First-principles data

When UAsTe in I4/mmm is calculated with DFT (r2SCAN), the cell volume per atom is 26.0 A^3/atom. When UAsTe (I4/mmm) is measured, the volume is 24.79 Å³/atom (diffraction).

We ran HSE06+D3 on CaTeO3 in R-3 and found that its E_f is -1.98 eV per atom. Measurements on CaTeO3 (phase not stated) find a formation enthalpy of -1123 kJ/mol.

We ran our DFT code (PBEsol) on HfO2: monoclinic HfO2 with 2 F and 1 N added, and 2 O removed, in charge state −1, structure d5bdb6 and found that its energy difference ΔE with respect to the starting configuration is -1.03 eV.

We ran hybrid DFT (HSE06) on LuAlO3 in R-3 and found that its calculated minimum direct energy gap is 6.69 eV.

We ran r2SCAN+rVV10 on Ag2BiTaO6 in R-3 and found that its cell volume per atom is 12.6 A^3/atom.

We ran r2SCAN, with faces that PET-OMat relaxed and DFT didn't on double perovskite Ba2MgWO6 and found that its energy of formation for a particle size of 5 nm, from surface slabs optimised solely by an ML potential is -2.904 eV per atom.

We ran DFT (r2SCAN) on Zr3Cu4Si6 in I4/mmm and found that its cell volume per atom is 14.9 A^3/atom. In the lab, Zr3Cu4Si6 (I4/mmm) shows a volume of 15.17 Å³/atom (diffraction).

When MoS2–20% WS2 solid solution with 10^20.05 cm⁻³ Nb doping, grown at 1100 °C (anion share 0.9) is calculated with VASP (PBEsol with hybrid band edges) (remark: an upper limit), the log10 of the compensating charge density in cm⁻³ is 12.

When LaCu4Al in Cmmm is calculated with BEEF-vdW, the calculated bandgap energy is 0.00 eV.

We ran DFT (PBEsol) on ⅔ CH3 + ⅓ CCH on Ge(111) at −1% strain (remark: counted from the hydrogen-terminated face) and found that its change in surface stress is -0.0496 N/m.

We ran r2SCAN+rVV10 on Zr2TeO6 in C2/c and found that its magnetic moment per atom is 0.00 μB per atom.

When K2Na3(N3)5 in C2/m is calculated with r2SCAN+rVV10, the cell volume per atom is 15.4 A^3/atom.

When Si: the Si(001) surface with 1 Cl, 1 P, 1 Si and 2 H added, structure 59d593 is calculated with DFT (r2SCAN), the energy difference ΔE with respect to the starting configuration is -4.60 eV.

We ran hybrid DFT (HSE06) on γ-In2S3 in P-3m1 and found that its calculated minimum direct energy gap is 1.96 eV. In experiments on In2S3 (β, I41/amd), the smallest direct gap is 2.0 eV (300 K, optical).

When CsNi2S2 in I4/mmm is calculated with DFT (PBE), the magnetic moment per atom is 0.27 μB per atom.

We ran vdW-DF3-opt2 on Ba2N in R-3m and found that its calculated bandgap energy is 0.00 eV. As measured, it has a band gap of 0 eV (metallic, no gap).

When Li4TaN3 in Ibca is calculated with DFT (r2SCAN), the calculated density is 5.00 g cm⁻³, the energy relative to competing phases is -32 meV atom⁻¹ and the atomization energy per atom is 4.63 eV per atom.

When the (100) surface of ScTe in Fm-3m is calculated with r2SCAN+rVV10, the E_surf is 0.43 J m⁻².

When PrNiH2 in Cmcm is calculated with DFT (r2SCAN), the E_f is -0.43 eV per atom.

We ran HSE06+D3 on InGaSeS2 in Cmc21 and found that its calculated minimum direct energy gap is 2.15 eV, its calculated density is 4.84 g cm⁻³ and its energy relative to competing phases is 15 meV atom⁻¹.

When Ba2CaLaSi2(0 0 1) surface in P-4m2 is calculated with DFT (PBE), the E_surf is 0.38 J m⁻².

We ran r2SCAN+rVV10 on TlAl4As3S2 in P-4m2 and found that its magnetic moment per atom is 0.00 μB per atom.

When SrLaAlO4 in Cmcm is calculated with DFT (r2SCAN), the E_f is -3.44 eV per atom.

We ran DFT (r2SCAN) on Ru2VGe in Fm-3m (remark: the magnetic order is undecided) and found that its magnetic moment per atom is 0.25 μB per atom.

We ran r2SCAN+rVV10 on Zr2Ga2SiTe in Cmcm and found that its cell volume per atom is 19.2 A^3/atom.

We ran DFT (r2SCAN) on Ba2PtAg(0 1 2) surface in Pmn2_1 and found that its E_surf is 0.48 J m⁻².

We ran DFT (r2SCAN) on EuSF in P4/nmm and found that its E_f is -2.91 eV per atom.

When trigonal YOF is calculated with r2SCAN+D4, the magnetic moment per atom is 0.00 μB per atom.

When PbCdBr3 in R-3 is calculated with r2SCAN+rVV10, the calculated minimum direct energy gap is 1.26 eV.

When NV⁻ in diamond with back Si is calculated with our DFT code (PBE, 216 sites), the axial ZFS parameter is 2152 MHz, the transverse zero-field splitting E is 26.1 MHz, the ¹³C isotropic hyperfine constant a at the C1 site is 130 MHz and the b(¹³C) at C1 is 23.9 MHz.

When Ca2Ir in Fm-3m is calculated with DFT (PBE), the calculated density is 5.55 g cm⁻³, the energy relative to competing phases is 121 meV atom⁻¹, the atomization energy per atom is 3.92 eV per atom and the total DOS at the Fermi energy is 0.90 per eV per atom.

When BaErO2F in Pnma is calculated with DFT (r2SCAN), the E_f is -3.69 eV per atom.